Formula, Space group, System, Method, Average volume per atom [Å^3/atom], experiment
CsKNO8I, I-4m2, -, PBE, 19.5, -
ScPb2PS6, Fm-3m, at 2 gigapascals, MACE-MPA-0 (machine-learned potential), 20.9, -
α-Sn, -, -, PBEsol, 35.0, volume 34.19 Å³/atom (diffraction)
BaSn3O4, Cm, -, LDA, 17.2, -
SrPbTi2O6, P4/mmm, "biaxial ε∥ = +2%, (001) plane", r²SCAN+rVV10, 12.3, -
Zr3Si3N8, P-6, -, PET-MAD-S 1.6+D3(BJ) (machine-learned potential), 13.3, -
CaZn2P2, P-3m1, -, PET-OMAD-S (machine-learned potential), 18.5, volume 19.31 Å³/atom (diffraction)
ZrWO5, I4mm, at 10 gigapascals, PBEsol, 17.3, -
TaWN2, Cm, -, r²SCAN, 12.3, -
B27 FeB, -, +0.75% uniaxial strain parallel to [010], CHGNet 0.3.0 (machine-learned potential), 8.0, "unstrained FeB (Pnma): volume 8.23 Å³/atom (300 K, diffraction)"
TiWMo2Se6Te2, Cm, "biaxial ε∥ = -0.5%, (100) plane", PBE+D3(BJ), 20.9, -
CoNiO2, P2/m, "biaxial ε∥ = +1.6%, (100) plane", PBE, 9.5, -
AuZn3, Pm-3m, -, r²SCAN, 14.9, AuZn3 (Pm-3n): volume 15.43 Å³/atom (diffraction)
α-Ti, P63/mmc, -, GFN1-xTB (tight binding), 18.2, volume 17.64 Å³/atom (diffraction)
LaTiNO2, Pmma, -, r²SCAN, 12.3, -
GaP, R-3m, "biaxial ε∥ = -1.5%, (0001) plane", GFN1-xTB (tight binding), 23.0, unstrained GaP (F-43m): volume 20.24 Å³/atom (diffraction)